DFT results

We ran r2SCAN+D3(BJ) on HfSSe (space group #3) and found that its arithmetic mean of the Voigt and Reuss shear moduli is 10.18 GPa, its Young's modulus E in the Hill approximation is 26.27 GPa and its Voigt-Reuss-Hill Poisson ratio ν_VRH is 0.291. When C4H9PO4Se (space group #7) is calculated with r2SCAN+D3(BJ) (remark: doubtful), the electron band mass is 3.04 m₀. We ran PBEsol on YScFe2CGe2 (space group Cm) and found that its volume is 15 Å^3/atom. When FeCo4Cu3 (space group #47) (+3% (100) biaxial strain) is calculated with PBEsol+SOC, the magnetization M is 1.2 μB per atom. We ran PET-OMat-S (machine-learned potential) on MoCoGaC (space group #186) and found that its formation energy per atom is -0.1 eV atom⁻¹. We ran r2SCAN+D4 on carbon dioxide-III (space group #64) and found that its volume is 14 Å^3/atom. In the lab, CO2 (Pa-3) shows a volume of 14.82 Å³/atom (150 K, diffraction). We ran SevenNet-0 (machine-learned potential) on MoNi7 (space group #225) (remark: without LO-TO splitting) and found that its maximum zone-center phonon frequency (no LO-TO splitting) is 283 cm⁻¹. When ordered Cs0.5Rb0.5H (space group #123) (-1.2% (110) biaxial strain) is calculated with AM05, the calculated smallest valence-to-conduction band gap at the same k-point is 2.805 eV. We ran PBEsol on ordered GaP0.2As0.8 (space group #166) (remark: doubtful) and found that its density of electronic states g(E) within roughly 0.2 eV on either side of the Fermi level is 0.534 states/eV per atom. We ran rev-vdW-DF2 on cinnabar-type mercury selenide (space group #154) and found that its median optical excitation energy is 2.928 eV. We ran PET-MAD-S 1.6 (machine-learned potential) on LiCa2AgCl6 (space group R3) (-1% biaxial strain in the (0001) plane) and found that its volume is 24 Å^3/atom. When Sr2UZnO6 (space group Fm-3m) is calculated with EV93 (remark: doubtful), the mh* (harmonic average over directions) is 1.344 m₀. When Ti12Cu3Ni (space group I4/mmm) (+2% uniaxial strain along [110]) is calculated with r²SCAN, the density of electronic states g(E) within roughly 0.4 eV on either side of the Fermi level is 1.046 states/eV per atom, the strain energy per atom is 2.125 meV per atom and the axial stress under uniaxial loading (tensile positive) is 2.085 GPa. We ran v2-sregTM on OsGaO4 (space group #14) (+0.5% (100) biaxial strain) and found that its density of electronic states g(E) within roughly 0.4 eV on either side of the Fermi level is 0.548 states/eV per atom. When ordered MoSe1.5Te0.5 (space group #8) is calculated with r2SCAN+D3(BJ), the calculated band gap Eg is 0.0 eV. In experiments on MoSe1.5Te0.5 (alloy, P63/mmc), the optical gap is 1.42 eV (1 layer, photoluminescence peak). We ran PBEsol on PbZn2SnS4 (space group #47) and found that its density of electronic states g(E) within roughly 0.2 eV on either side of the Fermi level is 0.202 states/eV per atom. When PtPdIr6Si4 (space group #6) is calculated with HSE06, the calculated band gap Eg is 0.0 eV. We ran CHGNet 0.3.0 (machine-learned potential) on Ti2CN (space group C2/m) (+3% uniaxial strain along [100], other dimensions held) and found that its strain energy per atom is 10.38 meV per atom and its axial stress under uniaxial loading (tensile positive) is 10.38 GPa. We ran PET-OMat-S (machine-learned potential) on Y3SiN (space group #63) and found that its formation energy per atom is -1.0 eV atom⁻¹. When ordered LuW0.5Mo0.5 (space group #99) (cell parameters taken from Sc2WMo) is calculated with PBEsol, the calculated band gap Eg is 0.0 eV. When FeMg5Cd (space group #40) is calculated with SevenNet-l3i5 (machine-learned potential) (remark: not the ground state; without LO-TO splitting), the maximum zone-center phonon frequency (no LO-TO splitting) is 278 cm⁻¹. We ran HSE06+D3(BJ) on C2H2N2S (space group #62) and found that its lowest ω_opt(Γ) (< 0 if imaginary) is 28.00 cm⁻¹. We ran PBEsol on KCuH3 (space group I4/mmm) (on the lattice of KAuH3) and found that its elastic tensor component C33 is 23.13 GPa, its elastic tensor component C44 is 15.42 GPa, its Voigt-Reuss-Hill Poisson ratio ν_VRH is 0.068, its polycrystalline longitudinal sound velocity is 2.764 km s⁻¹, its polycrystalline transverse sound velocity is 1.882 km s⁻¹ and its Debye temperature from elastic constants is 257.0 K. We ran r²SCAN on MnCo2In (space group #225) and found that its K0 is 121 GPa.